Calculated properties

1. xenotime terbium phosphate: vdW-DF-cx (remark: without LO-TO splitting) highest Γ-point phonon frequency 1031 cm^-1; vs experimental value: highest zone-centre phonon = 1049 cm⁻¹ (zircon, single crystal, 298 K, highest Raman-active mode, B1g internal; 11 of 12 expected Raman modes observed, polarized Raman)
2. Mn4Nb2O9 (space group P-3c1): DFT-HSE06 (remark: in its own antiferromagnetic order) magnetic moment per atom 0.00 μB/atom
3. Pb2O3 (lead sesquioxide) (space group P21/c): DFT-HSE06 ΔE_f -0.91 eV atom⁻¹; vs experimental value: formation enthalpy = -491.7 kJ/mol (298 K)
4. wurtzite cadmium sulfide (space group P63mc), on the r2SCAN+rVV10 structure: HSE06 with spin-orbit coupling calculated band-gap energy 2.21 eV; vs experimental value: band gap = 2.5 eV (298 K)
5. Al2Li3 (space group R-3m): MACE-MPA-0 (a learned potential that was trained on PBE), at its own relaxed structure and not DFT's ΔE_f -0.18 eV atom⁻¹
6. Mo2BC (molybdenum borocarbide) (space group Cmcm): RPBE a-axis lattice constant 3.119 Å, cell length b 17.555 Å, cell length c 3.082 Å
7. alpha-quartz-type GaAsO4 (space group P3121): vdW-DF2 V/N 14.8 Å3/atom; vs experimental value: volume = 13.61 Å³/atom (173 K, diffraction)
8. orthorhombic SiS2 (space group Ibam): vdW-DF3-opt2 calculated smallest direct band-gap energy E_g,dir 2.83 eV